- Na₃Li₃Zn₂NiO₆ (No. 157): LDA+U largest single-site spin moment (m_max) 1.757 μB
- VOCl, two-dimensional crystal, under an in-plane biaxial strain of +2.4%: HSE06 largest single-site spin moment (m_max) 1.874 μB
- Cs2RuI6 (Fm-3m), on the lattice of Rb2RuI6: LDA largest single-site spin moment (m_max) 1.286 μB
- fluorite AmO₂, biaxially strained by +0.75% in the (001) plane: PBEsol+SOC largest single-site spin moment (m_max) 4.855 μB, maximum on-site orbital magnetic moment (absolute value) 1.635 μB
- niobium vanadium bromide (NbVBr₆) (No. 162), at the lattice parameters of NbVI₆: MS0 largest single-site spin moment (m_max) 2.529 μB
- gadolinium niobium oxide (GdNbO₄) (No. 15): r2SCAN largest single-site spin moment (m_max) 6.934 μB
- Ba3SrRh2O9 (P-3m1), at 6 GPa: HSE06 largest single-site spin moment (m_max) 1.197 μB
- cesium chromium telluride (CsCrTe₂) (No. 160): HSE06 largest single-site spin moment (m_max) 3.355 μB
- strontium vanadium oxide (Sr₂V₃O₈) (No. 12): HSE06 largest single-site spin moment (m_max) 1.018 μB
- calcium yttrium iron oxide (Ca₂YFe₃O₈) (No. 123): HSE06 largest single-site spin moment (m_max) 4.270 μB
- hafnium titanium iridium oxide (Hf₂TiIrO₈) (No. 12): HSE06 largest single-site spin moment (m_max) 0.725 μB
- ZnNiO2 (Pmmm): PBEsol+SOC largest single-site spin moment (m_max) 1.299 μB, maximum on-site orbital magnetic moment (absolute value) 0.135 μB
- rubidium iron oxide (Rb₂FeO₄) (No. 63), spin-polarized, FM: PBEsol+U largest single-site spin moment (m_max) 1.457 μB
- MnGeO₃ ilmenite, (0001)-plane biaxial strain: -1.5%, cell clamped out of plane: r²SCAN+rVV10 largest single-site spin moment (m_max) 4.490 μB [measured: MnGeO3 (R-3): ordered moment = 4.6 μB (for Mn, at 4.2 K, by neutron diffraction, on a powder)]
- ruthenium silver fluoride (RuAgF₆) (No. 163), under an applied pressure of 20 GPa: PBEsol largest single-site spin moment (m_max) 1.496 μB
- cadmium nickel oxide (CdNiO₂) (No. 47): WC largest single-site spin moment (m_max) 1.418 μB
- chromium platinum fluoride (CrPtF₆) (No. 2), spins antiparallel between neighbouring (100) planes: SOGGA (remark: doubtful: the run may have ended in a false, metastable or unconverged electronic or spin state) largest single-site spin moment (m_max) 2.563 μB
- yttrium iron boride (YFeB) (No. 129), biaxially strained by +2% in the (001) plane: LDA (remark: doubtful) largest single-site spin moment (m_max) 0.000 μB
- sodium lithium vanadium fluoride (NaLiVF₆) (No. 149): HSE06 largest single-site spin moment (m_max) 1.030 μB
- copper chloride (CuCl₂), two-dimensional crystal, ε_yy = +2.4%, other strain components zero, y in-plane and ⊥ shortest lattice vector: r²SCAN+D4 largest single-site spin moment (m_max) 0.550 μB
- lithium manganese chloride (Li₂MnCl₄) (No. 121), biaxially strained by +1.6% in the (001) plane: WC largest single-site spin moment (m_max) 4.281 μB
- C4H12Br4CuN2 (C2/c), at 9 GPa: r²SCAN+SOC largest single-site spin moment (m_max) 0.457 μB, maximum on-site orbital magnetic moment (absolute value) 0.007 μB
- cobalt oxide (CoO) (No. 186): LDA (remark: not the ground state) largest single-site spin moment (m_max) 0.779 μB [measured: CoO (NaCl type): ordered moment = 3.8 μB (for Co, low temperature, type 2 structure, moment 11.5 deg from [001], neutron diffraction)]
- potassium erbium oxide (KErO₂) (No. 166), under uniaxial strain of +0.8% in the [0001] direction: PBEsol (remark: doubtful: the cells may be in different spin or electronic states, so their differences needn't come from the stated change) largest single-site spin moment (m_max) 2.809 μB, E_strain 0.416 meV/atom, longitudinal stress in uniaxial tension (+) or compression (−) 1.274 GPa
- HCoOCl (No. 186), AFM ↑↓↑↓: MN15-L largest single-site spin moment (m_max) 2.764 μB
- rubidium silver ruthenium chloride (RbAgRuCl₆) (No. 149), at the lattice parameters of KAgRuCl₆: r2SCAN largest single-site spin moment (m_max) 1.317 μB
- BaSrZrMnO₆ (No. 216), spiral order, spins rotating in 120° steps: HISS largest single-site spin moment (m_max) 2.625 μB, energy relative to the ferromagnetically initialized state -7.565 meV per Mn atom
- Sc₂CoSn intermetallic (No. 123): PBEsol (remark: doubtful) largest single-site spin moment (m_max) 0.694 μB
- Cs₂CrOBr₅ (No. 107): ωB97X largest single-site spin moment (m_max) 1.768 μB
- Cu₂Mn₂TeO₆ (No. 12): HSE06 (remark: not the ground state) largest single-site spin moment (m_max) 3.500 μB
- CuCoCl₃Br (No. 1): HSE06 (remark: doubtful) largest single-site spin moment (m_max) 2.576 μB
- FeCSi (No. 12), spins antiparallel between neighbouring (010) planes: HSE06 largest single-site spin moment (m_max) 1.672 μB